First-principles data

Task: estimate the PET-OMat-S (machine-learned potential) result for Ag₂Mn in No. 12 (+0.5% equibiaxial strain in (010)).
Answer: mean atomic volume 17 Å³/atom

Q: What does r²SCAN give for GaCu₈ in No. 139?
A: The mean atomic volume is 12 Å³/atom.

Task: estimate the PBEsol result for VMnInF₆ in No. 149 (-1.2% axial strain in the [112̄0] direction).
Answer: net magnetization 0.8 μ_B/atom

Q: What does HSE06 give for Hg3Be5S7Se in P3m1?
A: The mean atomic volume is 19 Å³/atom.

Task: estimate the DD-r²SCANH result for CsCoC4O4 in I-4 (-1.5% biaxial strain in the (001) plane, other dimensions held).
Answer: calculated smallest direct gap 6.853 eV

Task: estimate the PBEsol result for Mo₄Al₂Nb₃ in No. 164 (remark: without LO-TO splitting).
Answer: highest optical phonon frequency at Γ 311 1/cm

Q: What does r²SCAN give for Hf₄Ba₅S₁₃ in No. 139?
A: The mean atomic volume is 26 Å³/atom.

Q: What does r²SCAN give for PbTaCa₂O₆ in No. 146?
A: The mean atomic volume is 14 Å³/atom.

Task: estimate the PET-MAD-S 1.6 (machine-learned potential) result for alpha-beryllia.
Answer: mean atomic volume 7 Å³/atom
In experiments on it, the volume is 6.90 Å³/atom (diffraction).

Q: What does r²SCAN give for Fe6CoNi5 in P2/m (at 3 GPa)?
A: The average DOS within approximately ±0.4 eV of the Fermi level is 0.654 states/eV per atom, the spin polarization near E_F is -59.20 % and the largest atomic spin magnetic moment is 2.827 Bohr magnetons.

Task: estimate the r²SCAN result for PtCoLaSi₂ in No. 129 (ferromagnetic configuration).
Answer: mean atomic volume 17 Å³/atom

Task: estimate the r²SCAN result for MnGeN2 in R-3m (remark: not the ground state).
Answer: mean atomic volume 11 Å³/atom

Task: estimate the optB88-vdW result for ordered CaI₁.₅Br₀.₅ in No. 164.
Answer: E_f -1.9 eV/atom

Q: What does r²SCAN give for Pb₂IrCa in No. 63 (+1% equibiaxial strain in (001))?
A: The a is 4.427 Å, the b is 11.17 Å, the lattice constant c is 7.900 Å, the theoretical density is 10.99 g/cm3, the mean distance to the closest neighbouring atom is 2.912 Å and the shortest Ir–neighbor distance in the first coordination shell is 2.841 Å.

Q: What does HSE12s+SOC give for Mg3Pd4Sn2 in P-3m1?
A: The calculated band gap is 0.0 eV.

Q: What does PBEsol give for TiLiSe₂ in No. 166?
A: The E_f is -1.2 eV/atom.

Task: estimate the HSE12s result for CoCa₈ in No. 225 (remark: doubtful).
Answer: average DOS within approximately ±0.2 eV of the Fermi level 0.611 states/eV per atom

Q: What does PET-OMat-S (machine-learned potential) give for AlCo₄Ti₅ in No. 123?
A: The mean atomic volume is 14 Å³/atom.

Q: What does r²SCAN give for ZnNiCo₂Zr₄ in No. 166?
A: The E_f is -0.2 eV/atom.

Q: What does BEEF-vdW give for Ga₂Au₂Pt₃ in No. 166?
A: The E_f is -0.3 eV/atom.

Q: What does r²SCAN+D3(BJ) give for C₃H₃BrN₂O₃ in No. 11?
A: The effective mass of electrons is 4.55 m0.

Q: What does HSE06 give for ordered Mg₀.₅Cd₀.₅Te in No. 115?
A: The bulk modulus is 38 GPa.

Task: estimate the HSE06+D3(BJ) result for C8H6N2O2S4 in P-1.
Answer: calculated smallest direct gap 1.984 eV

Q: What does BEEF-vdW give for Ni5Sn in C2/m (spins alternating (010) planes)?
A: The net magnetization is 0.0 μ_B/atom.